Computed values

SnO [Cmc21] / DFT (LDA) / calculated bandgap energy 1.26 eV; vs observed: SnO (P4/nmm): band gap = 0.7 eV
TaNbN2 [P-6m2, #187] / DFT-r2SCAN / calculated bandgap energy 0.00 eV
Nb2W2Mo [C2/m, #12], -3% biaxial strain in (001), no Poisson relaxation / DFT (LDA) / calculated bandgap energy 0.00 eV
MoSeTe [P63mc], at 8 GPa / GW (G0W0@LDA) (remark: doubtful: the step to a band edge, which was taken from another method's bands, may not hold here) / calculated bandgap energy 0.00 eV
Ba3ZnP2O [P4/mmm, #123] / HSE06@PBE / calculated bandgap energy 1.24 eV
potassium hexabromoselenate (K2SeBr6) [Fm-3m, #225], +1% biaxial strain in (001), no Poisson relaxation / DFT-PBE / calculated bandgap energy 1.58 eV
GeSi3C4 [Pmm2] / vdW-DF / calculated bandgap energy 0.00 eV
WMoO6 [P4/n, #85], +2.4% (001) biaxial strain / HSE06@PBE / calculated bandgap energy 1.81 eV
SnGe3Si2N8 [Pm, #6], +0.8% uniaxial strain parallel to [100] / DFT-PBEsol / calculated bandgap energy 2.14 eV
NaLaHf2O6 [Amm2, #38], under 4 GPa pressure / HSE06@PBE / calculated bandgap energy 5.60 eV
SnSiGe2 [Pmm2, #25] / DFT-PBEsol / calculated bandgap energy 0.00 eV
PdIn [P-6m2, #187] / LAK / calculated bandgap energy 0.00 eV; vs observed: PdIn (B2, Pm-3m): band gap = 0 eV (a metal, no gap)
SnSi2O6 [C2, #5] / DFT-PBE / calculated bandgap energy 3.43 eV
LaY5O9 [Cm, #8], +1.6% (001) biaxial strain / DFT-PBE / calculated bandgap energy 3.91 eV
MgZnO2 [R3m], -1.5% biaxial strain in the (0001) plane / HSE06@PBE / calculated bandgap energy 3.38 eV; vs observed: Mg0.5Zn0.5O (alloy): band gap = 4.5 eV (film)
scheelite zirconium germanate / HSE06@PBE / calculated bandgap energy 5.98 eV
KLaHfNbO6 [F-43m, #216], under 4.5 GPa pressure / DFT-PBE / calculated bandgap energy 0.00 eV
beta-silicon nitride [P6_3/m, #176], +0.75% (0001) biaxial strain / GFN1-xTB (tight binding) / calculated bandgap energy 4.68 eV; vs observed: unstrained Si3N4 (amorphous): band gap = 5.0 eV (stoichiometric)
Laves phase KBi2, +2.4% (001) biaxial strain / rSCAN / calculated bandgap energy 0.00 eV; vs observed: unstrained KBi2 (Fd-3m): band gap = 0 eV (a metal, no gap)
HfZrSi3Ge [Cm], on the lattice of HfTiSi3Ge / DFT-r2SCAN / calculated bandgap energy 0.00 eV
hexagonal zinc telluride [P6_3mc, #186], under 2 GPa pressure / SCAN / calculated bandgap energy 1.82 eV; vs observed: ZnTe (P63mc): band gap = 2.3 eV (nanostructure, micro-photoluminescence of single nanowires at room temperature)
Mg4CBr4 [I4/mmm, #139], under 6 GPa pressure / GW (G0W0@PBE) / calculated bandgap energy 1.97 eV
orthorhombic perovskite BTO, +1.2% (100) biaxial strain / GW (G0W0@PBEsol) / calculated bandgap energy 4.26 eV; vs observed: unstrained BaTiO3 (P4mm): band gap = 3.1 eV (single crystal)
tin(II) sulfide (SnS) [P6_3mc, #186], with the lattice vectors of PbS / r2SCAN+rVV10 (remark: doubtful: the gap is so narrow that the bands may be crossed or inverted) / calculated bandgap energy 0.14 eV; vs observed: unstrained SnS (orthorhombic distorted rocksalt): band gap = 1.1 eV
P2Pb2O7 [Fd-3m, #227] / DFT-PBE / calculated bandgap energy 0.00 eV
ZrTi3O8 [P-4m2, #115], [001] axis strained by +3%, remaining dimensions unchanged / DFT-PBEsol / calculated bandgap energy 2.08 eV
HfRuTi2O8 [P422, #89] / BLYP / calculated bandgap energy 0.18 eV
SnSSe, two-dimensional (2D) nanosheet / DFT-PBE / calculated bandgap energy 0.98 eV
manganese aluminum boride MAB phase, -1.6% uniaxial strain parallel to [100] / DFT-PBE / calculated bandgap energy 0.00 eV; vs observed: unstrained Mn2AlB2 (Cmmm): band gap = 0 eV (metallic, no gap)
CO2 [C2], -4.5% biaxial strain in the (001) plane, other dimensions held / PW91 / calculated bandgap energy 8.09 eV
PZT 50/50 (Pb2ZrTiO6) [R3m, #160] / DFT-HSE06 / calculated bandgap energy 4.08 eV
Ti2MoNbRu4 [Pmmm, #47], -1.2% (100) biaxial strain / DFT-PBE / calculated bandgap energy 0.00 eV